HfAu₃S₄ in P4̄3m was studied in HSE, where its density of states within about 0.2 eV of the Fermi level equals 0.720 states/eV per atom. WRu₃Al₂ in P4/mmm (-2% biaxial strain in the (100) plane) was studied in GGA-PBEsol, where its volume equals 13 Å³/atom. InAuSb₂ in P4̄m2 was studied in r²SCAN, where its formation energy equals 0.0 eV/atom. Within HSE, MgCN₂ in R3̄m (+1% uniaxial strain along [0001], other dimensions held) is found to have a mean distance to the nearest neighbour of 1.470 Å, a shortest distance from C to its first shell of neighbours of 1.223 Å and a longest distance from C to its first shell of neighbours of 1.223 Å. Within rVV10, RbAg₂RhF₆ in R3̄ is found to have a computed band gap of 1.3 eV. WRu₂Ni in P4/mmm (+2% uniaxial strain along [001], other dimensions held) was studied in GGA-PBEsol, where its lowest optical phonon at the zone centre (negative if imaginary) equals 103.5 cm⁻¹. Within LDA, Ga₆AlP₃Bi₄ in R3m (remark: doubtful: it includes the strain energy of another functional's geometry) is found to have a formation energy of -0.1 eV/atom. When unstrained NbC (Fm-3m) is measured, the volume is 11.16 Å³/atom (diffraction). Within MEAM (force field), cubic NbC (+2.25% uniaxial strain along [111]) is found to have a volume of 12 Å³/atom. Within MGGAC, Ca3Al3Si2NbO14 in P321 is found to have a computed band gap of 4.6 eV. Within GGA-PBEsol, Li₃As in Fm3̄m is found to have a lowest optical phonon at the zone centre (negative if imaginary) of 192.6 cm⁻¹. Within GGA-PBEsol, Nb₃Ga₂ in P4/mbm is found to have a density of states within about 0.2 eV of the Fermi level of 0.421 states/eV per atom. ZrHf₂O in Cmmm was studied in GGA-PBEsol, where its volume equals 17 Å³/atom. Within LDA, PoCl in C2/m (remark: doubtful: it relaxed to a cell whose proportions differ from the given one's by over 8%) is found to have a formation energy of -0.5 eV/atom. VAu₅ in P2/m was studied in r²SCAN, where its lattice constant a equals 4.177 Å, its lattice constant b equals 4.036 Å, its lattice constant c equals 6.473 Å, its density equals 16.64 g/cm³, its mean distance to the nearest neighbour equals 2.839 Å and its β of the conventional cell equals 108.7 °. Hf₃MoCN₃ in Amm2 was studied in GGA-PBEsol, where its volume equals 11 Å³/atom. AuCuAg in P3m1 was studied in r²SCAN+SOC (remark: doubtful), where its mean Fermi velocity equals 10.99 10⁵ m/s. Ir₃Zn in Cmmm was studied in HSE12 (remark: without LO-TO splitting), where its highest zone-center phonon equals 220 cm-1. Within r²SCAN+SOC, Sr₂SnGaSi in Pm is found to have a density of states within about 0.2 eV of the Fermi level of 0.390 states/eV per atom. Within HSE, CuSiAsSe in R3m (on the lattice of CuSiAsS) (remark: doubtful) is found to have a computed smallest direct gap of 0.611 eV. Within MACE-MPA-0 (machine-learned potential), CaAgInSi₂ in I4̄m2 is found to have a lowest optical phonon at the zone centre (negative if imaginary) of 32.76 cm⁻¹. MoTa₂W₃ in P4/mmm was studied in GGA-PBEsol, where its density of states within about 0.2 eV of the Fermi level equals 0.415 states/eV per atom, its shear modulus (Hill average) equals 121.0 GPa, its Young's modulus (Hill average) equals 317.2 GPa, its elastic constant C11 equals 466.0 GPa, its elastic constant C12 equals 186.0 GPa and its elastic constant C13 equals 184.2 GPa. TiZrO₄ in Pmc2₁ was studied in r²SCAN, where its volume equals 19 Å³/atom. Within r²SCAN, TaMo₅ in Cmmm (at 10 GPa) is found to have a density of states within about 0.2 eV of the Fermi level of 0.462 states/eV per atom. Within GGA-PBEsol, Ca₆PtAg in Amm2 is found to have a density of states within about 0.2 eV of the Fermi level of 0.790 states/eV per atom, a shear modulus (Hill average) of 12.66 GPa, a Young's modulus (Hill average) of 32.86 GPa, a Poisson's ratio (Hill average) of 0.298, a longitudinal speed of sound in a polycrystal of 3.480 km/s and a transverse speed of sound in a polycrystal of 1.866 km/s.